Calculated properties

Calculations on V6Cr5In (Immm) (in the V6Cr5Al lattice) with HISS yield a computed VBM–CBM gap of 0.0 eV.
With WC, we obtain for Ca3Y (Cmmm) (under 2 GPa pressure) a computed VBM–CBM gap of 0.0 eV.
Calculations on Mg3Hg4STe6 (R3m) with HSE06 yield a computed VBM–CBM gap of 0.9 eV.
Calculations on B20 PtAl with HSE06 yield a computed VBM–CBM gap of 0.0 eV. In experiments on it, the band gap is 0 eV (cubic chiral B20 (FeSi type), metallic, no gap).